| Compound | Symmetry | Theory | Volume [Å³/atom] | expt. |
|---|---|---|---|---|
| wolframite-type ScTaO4 | - | MACE-MPA-0+D3(BJ) (machine-learned potential) | 11.8 | - |
| Ba5Ta2Nb2O15 | P3m1, no. 156 | MACE-MPA-0 (machine-learned potential) | 15.0 | - |
| RbScS2 | R3m, no. 160 | r2SCAN | 24.4 | RbScS2 (R-3m): volume 23.98 Å³/atom (293 K, diffraction) |
| ScNiAl5 | P4/mmm, no. 123 | r2SCAN | 16.0 | - |
| Hf2TiPt2NiAl3 | Amm2, no. 38 | PBEsol | 16.0 | - |
| HfTiAuCu | P4mm, no. 99 | r2SCAN | 16.7 | - |
| PdSeO3 | P2_1/m, no. 11 | rev-vdW-DF2 | 15.1 | volume 15.14 Å³/atom (193 K, diffraction) |
| SrSiBi2O8 | P-3 | PET-OMAD-S (machine-learned potential) | 13.7 | - |
| BaAs3 | C2/m, no. 12 | HSE06 | 28.1 | - |
| W2Mo3 | I4/mmm, no. 139 | r2SCAN+SOC | 15.7 | - |
| Zr2TaSiC4 | P3m1, no. 156 | r2SCAN | 14.3 | - |
| Mg2PtPd3 | Cmmm, no. 65 | PET-OMat-S (machine-learned potential) | 15.9 | - |
| Sr4CdInSnSi | Cm, no. 8 | PBEsol | 32.6 | - |
| Pt4S3Se5 | Pm | rVV10 | 20.9 | - |
| MnFe3PtNi3 | Imm2, no. 44 | MACE-MPA-0 (machine-learned potential) | 12.2 | - |
| Fe2Pt | I4_1/amd, no. 141 | MACE-MPA-0 (machine-learned potential) | 13.5 | - |
| Mg12Zn2AlGa | P4/mmm, no. 123 | PET-OMat-S (machine-learned potential) | 20.5 | - |
| Sr2SiO4 | Fddd, no. 70 | r2SCAN | 15.1 | - |
| Ti2Ru3Ni2Al3 | C2/m, no. 12 | r2SCAN+rVV10 | 13.1 | - |
| ScSb | P6_3/mmc, no. 194 | r2SCAN | 25.7 | ScSb (Fm-3m): volume 24.87 Å³/atom (diffraction) |
| MnSiGe | Fmm2, no. 42 | LDA | 12.1 | - |
| Rb2Li2SeTe | P4mm, no. 99 | PBEsol | 28.6 | - |
| CaPdGa2Si | C2 | r2SCAN+SOC | 18.2 | - |
| ZrTi3Ta2Ge4 | Amm2 | PET-OMat-S (machine-learned potential) | 16.9 | - |
| In4SnTe5 | I4/mmm, no. 139 | PBEsol | 29.6 | - |
| RbAlF2Cl2 | P4/mmm, no. 123 | PET-MAD-S 1.6 (machine-learned potential) | 19.2 | - |
| Sc5PBi4 | Immm, no. 71 | r2SCAN | 25.4 | - |
| NbCuAl | I4mm, no. 107 | r2SCAN | 14.7 | - |
| LaAlS3 | R-3c, no. 167 | B3LYP | 21.2 | - |
| NbFe3Ga2 | P-3m1 | PBEsol | 12.2 | - |
| SnGeTe2S2 | C2 | PBEsol | 30.5 | - |
| MgCdSe2 | I-42d | PBEsol | 27.1 | - |